Calculated properties

## hexagonal La2O3 (space group P-3m1), +1.5% biaxial strain in the (0001) plane
PET-OMat-S+D3(BJ) (machine-learned potential) results
average volume per atom: 16.4 Å³ per atom
experimental value: unstrained La2O3 (Ia-3): volume = 18.62 Å³/atom (diffraction)

## palladium
PBEsol results
average volume per atom: 14.5 Å³ per atom
experimental value: volume = 14.71 Å³/atom (diffraction)